Calculated properties

crystal & space group & system & theory & remark & result & experiment \\
\hline
KInBr2 & P-3m1, No. 164 & neutral In_K defect, 36-atom supercell, referenced to the pure elements & PET-OMat-S (machine-learned potential) & - & formation energy 2.11 eV & - \\
MgO & Fm-3m & (001) surface, 8.3 Å film & GGA-PBE & - & electron affinity 1.47 eV & MgO (Fm-3m): electron affinity = 1 eV \\
SnGeSiN4 & Imma, No. 74 & Sb_Ge defect, substituted fraction x = 1/4 & r²SCAN & - & lattice constant a 5.888 Å; lattice constant b 6.073 Å; lattice constant c 8.415 Å; mean distance from the doped site to its 6 nearest neighbours 2.096 Å; change in volume per atom 3.239 % & - \\
Ti2SeS & Imm2, No. 44 & (100) slab, film thickness 9.9 Å & GGA-PBEsol & - & mean distance to the nearest neighbour 2.463 Å; distance between the film's outermost nuclei 8.966 Å; shortest distance between two atoms 2.398 Å & - \\
CsRbI2 & R-3m, No. 166 & (11-20) slab, film thickness 10.8 Å & revPBE & doubtful: it includes the strain energy of another functional's geometry & surface energy 0.15 J/m2 & - \\
HfZrS4 & P2/m & sheet, 2 layers & PBE+D3(BJ) & - & ionization energy 6.35 eV & - \\
SnGe & F-43m & Ga substituting for Sn, 1 in 16 & GGA-PBEsol & - & substitution energy -0.03 eV & - \\
CoNiSi4 & P4/mmm, No. 123 & - & LDA & - & density of states within about 0.2 eV of the Fermi level 0.199 states/eV per atom & - \\
NaLiSn4As4 & P2/m, No. 10 & - & PET-MAD-S 1.6 (machine-learned potential) & - & shear modulus (Hill average) 18.94 GPa; Young's modulus (Hill average) 48.62 GPa; highest zone-centre vibration of the computed cell 208.1 cm⁻¹; energy of mixing from NaSn2As2 and LiSn2As2 in the R-3m structure 4.254 meV/atom; Poisson's ratio (Hill average) 0.284; longitudinal speed of sound in a polycrystal 3.403 km/s & - \\
AuInSn & C2/m, No. 12 & (110) slab, film thickness 10.7 Å & LDA (VWN) & - & density of states within about 0.2 eV of the Fermi level 0.471 states/eV per atom & - \\
Sc2GeSiO7 & Cm, No. 8 & - & r²SCAN & - & mean electron effective mass 2.17 m_e & - \\
WMoSi4 & C2/m, No. 12 & - & PET-MAD-S 1.6 (machine-learned potential) & - & bulk modulus 196 GPa & - \\
tetradymite-type Bi2Se2Te & - & freestanding sheet, 1 ML & PBE+D3(BJ) & - & calculated band gap 1.17 eV & bulk Bi2Se2Te (alloy, R-3m): band gap = 0.25 eV (ARPES at 10-80 K) \\
LiNbS3 & R3c, No. 161 & (11-20) slab, film thickness 9.5 Å & GGA-PBE & - & mean distance to the nearest neighbour 2.312 Å; distance between the film's outermost nuclei 10.02 Å; shortest distance between two atoms 2.164 Å & - \\
HfZrN2 & P4/mmm & - & PET-OMAD-S (machine-learned potential) & - & bulk modulus 255 GPa & - \\
In4AlP5 & R3m, No. 160 & - & PBE+D4 & - & shear modulus (Hill average) 33.81 GPa; Young's modulus (Hill average) 87.16 GPa; elastic constant C11 120.7 GPa; elastic constant C12 46.04 GPa & - \\